Computed values

formula  space group  case  method  remark  result  measured
In3Al2NAs4  R3m  -  hybrid DFT (HSE06)  -  density of states within about 0.2 eV of the Fermi level 0.031 states/eV per atom  -
α-GeSe  Pnma, No. 62  -  rVV10  without LO-TO splitting  top optical phonon 209 cm⁻¹  GeSe (gamma, hexagonal layered, P63mc): highest zone-centre phonon 269 cm⁻¹ (Raman spectroscopy)
trigonal Hf₂N₂S  P-3m1, No. 164  P = 4 GPa  WC  -  computed smallest direct gap 1.892 eV  -
orthorhombic NiB  Cmcm, No. 63  sheared by +6.75% between the [100] and [010] axes  MACE-MPA-0 (machine-learned potential)  -  lowest optical phonon at the zone centre (negative if imaginary) 199.9 cm⁻¹  -